Q: What does r2SCAN give for the barium zinc selenide Ba₂Zn₃Se₅ [Cmcm]?
A: The energy of formation is -1.34 eV/atom.

Q: What does r2SCAN+rVV10 give for TiGeNbTe₄ [P1̄]?
A: The volume is 26.4 Å³/atom.

Task: estimate the r2SCAN result for FeCoAl3 [R3m].
Answer: largest atomic moment 1.67 μB, magnetisation 0.44 T, size of the spin polarisation at Fermi level 13 % and lead of parallel spins over the best other order 19 meV per magnetic atom

Experiment gives FePt (P4/mmm) a net moment of 1.7 μB/atom.
Q: What does r2SCAN give for L10 iron platinum [P4/mmm]?
A: The net moment is 1.78 μB/atom.

Q: What does r2SCAN give for Ru2Cu4Si [Cm]?
A: The density is 9.46 g/cm³, the energy above competing phases is 60 meV/atom, the cohesive energy is 4.82 eV/atom and the states at Fermi level is 0.37 per eV per atom.

In the lab, Cs3Sb (Fm-3m) shows a density of 4.4 g/cm³ (cubic).
Q: What does r2SCAN+rVV10 give for cubic Cs3Sb [Fm-3m]?
A: The density is 4.61 g/cm³, the energy above competing phases is 5 meV/atom and the cohesive energy is 1.86 eV/atom.

Q: What does PBEsol+U+V (U and V by linear response) give for the calcium manganese technetium oxide CaMn₃Tc₄O₁₂ [Im3̄] (element: Tc)?
A: The largest moment of an atom by PBEsol+U+V is 4.16 μB.

Task: estimate the r2SCAN result for the hafnium tungsten oxide HfWO₄ [P2₁/c] (no spin).
Answer: energy of formation -2.93 eV/atom

Experiment gives KFeO2 (Pbca) a formation enthalpy of -691 kJ/mol (298 K, thermochemical tables).
Q: What does r2SCAN+U give for potassium ferrite [P2₁2₁2₁]?
A: The energy of formation is -1.80 eV/atom.

Task: estimate the r2SCAN+rVV10 result for calcium metavanadate [Cmce].
Answer: volume 13.8 Å³/atom

Q: What does r2SCAN+U give for spinel Cu2GeO4 [I41/amd]?
A: The density is 5.88 g/cm³.

Q: What does r2SCAN+rVV10 give for MnGeSi₂N₅ [P2₁/m]?
A: The largest atomic moment is 3.14 μB, the magnetisation is 0.00 T and the lead of parallel spins over the best other order is -137 meV per magnetic atom.

Q: What does r2SCAN give for the iron osmium oxide FeOsO₄ [P2/c]?
A: The largest atomic moment is 3.69 μB, the magnetisation is 0.37 T and the lead of parallel spins over the best other order is 21 meV per magnetic atom.

Task: estimate the HSE06+D3 result for the bismuth cobalt tin oxide Bi₂CoSnO₆ [P2₁/c].
Answer: computed band gap 3.71 eV

Task: estimate the r2SCAN+rVV10 result for Cs₄K₄CrO₅(N₃)₃F [P1].
Answer: density 3.24 g/cm³, energy above competing phases 39 meV/atom and cohesive energy 4.01 eV/atom

Task: estimate the HSE06 result for ordered Cs₀.₈₇₅Li₀.₁₂₅Si [Pa3̄].
Answer: computed least direct gap 2.08 eV and computed band gap with spin-orbit coupling 1.99 eV

Task: estimate the r2SCAN result for the barium hafnium tungsten oxide BaHfWO₆ [Cmmm].
Answer: density 5.95 g/cm³, energy above competing phases 323 meV/atom and cohesive energy 6.57 eV/atom

In the lab, AlN (P63mc) shows an electronic permittivity of 4.6.
Task: estimate the r2SCAN result for aluminum nitride [P6₃/mmc].
Answer: electronic permittivity by r2SCAN 4.87

Q: What does HSE06 give for Ba2CoAs2 [Ibam]?
A: The computed least direct gap is 1.39 eV.

Q: What does r2SCAN give for the copper cobalt oxide Cu₃Co₄O₇ [R3m]?
A: The computed band gap is 0.78 eV.

Q: What does PBEsol give for Sc₆Ga₂BC [Fm3̄m]?
A: The volume is 18.2 Å³/atom.

Q: What does r2SCAN+U give for NiFe3O6 [P21]?
A: The net moment is 0.00 μB/atom.

Experiment gives LiNO3 (R-3c) a formation enthalpy of -115.47 kcal/mol (298 K).
Q: What does r2SCAN give for lithium nitrate [R3̄c]?
A: The energy of formation is -1.03 eV/atom.

Task: estimate the r2SCAN+rVV10 result for the (001) surface of AsCl5 [P4/nmm] (remark: perhaps lowered by a distortion).
Answer: surface energy 0.12 J/m2